DFT (PBE) gives TiPrO3 [R-3c, #167] (+2% biaxial strain in the (0001) plane, other dimensions held) a magnetic moment per atom of 0.50 μ_B/atom. Experimentally, unstrained TiPrO3 (phase not stated) has a saturation moment per atom of 0.1 μB (4.2 K, net moment of non-collinear magnetic structure, magnetization). DFT (PBE) gives CrB-type MnB a magnetic moment per atom of 0.87 μ_B/atom. In experiments on it, the saturation moment per atom is 0.77 μB (10 K, vibrating-sample magnetometry). DFT-LDA gives SnGe4S3Te2 [R3m, #160] (remark: doubtful: it includes the strain energy of another functional's geometry) a formation energy of -0.21 eV/atom. DFT (PBE) predicts that Hf4S5SeTe2 [P3m1, #156] has a DOS near E_F (about ±0.4 eV) of 0.380 states/eV per atom. vdW-DF-C09 gives Sn2Ag3Au3 [Pm, #6] (+1.5% shear strain between [001] and [010]) (remark: doubtful) a DOS near E_F (about ±0.2 eV) of 0.301 states/eV per atom. PET-OMAD-S (machine-learned potential) gives In2NSb [P-4m2, #115] a C11 of 70.39 GPa, a C12 of 79.98 GPa, a C13 of 60.09 GPa, a C33 of 90.80 GPa and a C44 of 24.66 GPa. DFT (PBEsol) gives SrPbTi2O6 [I4mm] a hole eff. mass (directional harmonic avg.) of 0.950 m_e. SevenNet-0 (machine-learned potential) predicts that Ru2Ta [Fd-3m, #227] has a formation energy of -0.15 eV/atom. PET-MAD-S 1.6 (machine-learned potential) gives Sn2Ge2SeTe3 [Cm, #8] a lowest zone-center optical phonon frequency (negative if imaginary) of 46.31 1/cm. PBE+D3(BJ) predicts that ZnCdSeTe [Pmm2, #25] has a B_0 of 28 GPa. r2SCAN+D3(BJ) predicts that a sheet of SnS2 (+1% uniaxial strain along a shortest lattice vector) has a lowest zone-center optical phonon frequency (negative if imaginary) of 198.6 1/cm. DFT (PBEsol) gives Fe2S3 [R-3c, #167] (+3% uniaxial strain along [0001]) a strain energy E_s of 5.964 meV per atom and a uniaxial normal stress (compression negative) of 4.776 GPa.